Q: What does PBE give for DyFe3Ga9 (space group C2/m, No. 12)?
A: The a-axis length is 5.079 Å, the b is 12.60 Å, the cell length c is 6.701 Å and the β (conventional cell) is 110.7 °.

Task: estimate the GW (G0W0@PBE) result for CdZnTe2 (space group P3m1, No. 156).
Answer: calculated energy gap 1.33 eV

Task: estimate the PBEsol result for Cu10Hg2Sb4S13 (space group I-42m, No. 121) (remark: doubtful: the gap is so narrow that the bands may be crossed or inverted).
Answer: calculated minimum direct energy gap 0.240 eV

Task: estimate the HSE06 result for InGaAlP3 (space group Imm2, No. 44).
Answer: calculated energy gap 2.21 eV

Q: What does PBEsol give for GaB2N2As (space group P3m1, No. 156) (pressure: 5 GPa)?
A: The atomic volume is 10.1 Å3/atom.

Q: What does PET-OMAD-S (machine-learned potential) give for SnGeSe2 (space group R3m, No. 160)?
A: The minimum optical phonon frequency ω_min at the Γ point (imaginary modes negative) is 40.02 1/cm.

Task: estimate the PBEsol result for WMoSeTe2S (space group P3m1, No. 156) (under biaxial strain of +1% in the (0001) plane) (remark: doubtful: it includes the strain energy of another functional's geometry).
Answer: elastic strain energy 3.423 meV atom⁻¹

Task: estimate the PBE result for Fe2RuNi (space group P2/m, No. 10) (in the unit cell of Fe2CoNi).
Answer: calculated energy gap 0.00 eV

Q: What does r2SCAN0 give for Sc2InAlN4 (space group Cmmm, No. 65)?
A: The calculated minimum direct energy gap is 3.113 eV.

Q: What does rev-vdW-DF2 give for InP (+2% (001) biaxial strain, out-of-plane dimension fixed) (remark: without LO-TO splitting)?
A: The highest-frequency Γ mode without LO–TO splitting is 274 1/cm.
Experiment gives unstrained InP (zinc blende (B3), F-43m) a highest zone-centre phonon of 306.9 cm⁻¹ (confocal micro-Raman).

Q: What does HSE06@PBE give for Pb2Sn4S3Se3 (space group Pm, No. 6) (-1% axial strain in the [001] direction) (remark: doubtful: the step to a band edge, which was taken from another method's bands, may not hold here)?
A: The calculated energy gap is 0.37 eV.

Q: What does r2SCAN+D3(BJ) give for In5Ga3Se5S3 (space group Pm, No. 6)?
A: The calculated minimum direct energy gap is 1.091 eV.

Q: What does PET-MAD-S 1.6 (machine-learned potential) give for Ga2AsCl (space group Pmn21, No. 31) (under biaxial strain of +1% in the (001) plane)?
A: The elastic strain energy is 0.699 meV atom⁻¹ and the mean in-plane stress σ∥ (positive = tensile) is 0.401 GPa.

Task: estimate the PBEsol result for Sn3SiGe2 (space group Imm2, No. 44) (under biaxial strain of -2% in the (001) plane).
Answer: a-axis length 4.181 Å, b 4.206 Å, cell length c 18.64 Å, density 5.363 g/cm3, average nearest-neighbor distance ⟨dNN⟩ 2.567 Å and minimum first-shell distance around Si 2.472 Å

Q: What does PBE give for PbGeSi4N8 (space group I-4) (remark: doubtful)?
A: The formation enthalpy is -0.35 eV atom⁻¹.

Task: estimate the TASK result for GeSi4C5 (space group I-4m2, No. 119).
Answer: calculated minimum direct energy gap 2.245 eV

Task: estimate the PET-MAD-S 1.6 (machine-learned potential) result for MoB2 (space group P63/mmc).
Answer: atomic volume 9.1 Å3/atom
Experiment gives MoB2 (P6/mmm) a volume of 8.14 Å³/atom (diffraction).

Task: estimate the PBEsol result for In2GeHfO7 (space group Cm, No. 8).
Answer: atomic volume 14.0 Å3/atom

Task: estimate the LDA result for WVSeTe3 (space group P3m1, No. 156).
Answer: net spin moment 0.11 Bohr magnetons per atom

Q: What does MACE-MPA-0 (machine-learned potential) give for TiGeSi2N4O2 (space group P1, No. 1) (+2.4% [010] uniaxial strain, lateral dimensions fixed)?
A: The elastic strain energy is 4.507 meV atom⁻¹ and the uniaxial stress (+ tensile, − compressive) is 4.444 GPa.

Q: What does PBE give for VTiCN (space group R3m, No. 160)?
A: The density of states within about 0.2 eV of the Fermi energy is 0.414 states/eV per atom and the average Fermi velocity is 4.344 10⁵ m/s.

Task: estimate the PBEsol result for MnCoPt (space group I4mm, No. 107) (+1.5% (100) biaxial strain, out-of-plane dimension fixed).
Answer: density of states within about 0.4 eV of the Fermi energy 1.193 states/eV per atom, highest spin moment of any atom 3.017 Bohr magnetons and mean in-plane stress σ∥ (positive = tensile) 5.147 GPa

Q: What does MACE-MPA-0 (machine-learned potential) give for Zr2TiSiO8 (space group I-4m2)?
A: The atomic volume is 12.1 Å3/atom.

Q: What does PBEsol give for Cs2LiVS4 (space group Fddd, No. 70) (+2.4% axial strain in the [010] direction)?
A: The a-axis length is 5.786 Å, the b is 13.96 Å, the cell length c is 23.81 Å, the density is 3.122 g/cm3, the average nearest-neighbor distance ⟨dNN⟩ is 2.516 Å and the minimum first-shell distance around Cs is 3.506 Å.
As measured, Cs2LiVS4 (Fddd) has a = 5.832, b = 13.61, c = 24.177 Å (diffraction, on the paper's own axes).

Q: What does r2SCAN give for HfTiO4 (space group Pmmm) (-2.4% uniaxial strain along [100])?
A: The calculated minimum direct energy gap is 2.321 eV.

Task: estimate the PET-OMat-S (machine-learned potential) result for Hg6SeS2Te3 (space group P31m, No. 157).
Answer: atomic volume 32.5 Å3/atom

Task: estimate the PW91 result for InAlN2 (space group P3m1, No. 156).
Answer: atomic volume 13.4 Å3/atom

Task: estimate the LDA result for Zn2SSe (space group P3m1, No. 156) (under biaxial strain of +2.25% in the (0001) plane).
Answer: calculated minimum direct energy gap 1.454 eV

Task: estimate the vdW-DF-cx result for fluorite MgF2 (space group Fm-3m, No. 225).
Answer: hole eff. mass (directional harmonic avg.) 2.027 m₀

Task: estimate the PBE result for Sn2GeSi (space group P3m1, No. 156) (under biaxial strain of +0.75% in the (0001) plane).
Answer: perpendicular strain ε⊥ along the (0001) normal -0.273 %

Q: What does GFN1-xTB (tight binding) give for SnSi4C5 (space group I-4m2, No. 119) (under biaxial strain of +0.75% in the (100) plane)?
A: The hole eff. mass (directional harmonic avg.) is 0.798 m₀, the elastic strain energy is 1.759 meV atom⁻¹ and the mean in-plane stress σ∥ (positive = tensile) is 3.212 GPa.

Q: What does rev-vdW-DF2 give for N2PCl (space group P3m1, No. 156)?
A: The density is 3.461 g/cm3, the average nearest-neighbor distance ⟨dNN⟩ is 2.008 Å, the a-axis length is 2.808 Å, the cell length c is 19.90 Å and the N-site bond distance averaged over the first neighbor shell is 1.960 Å.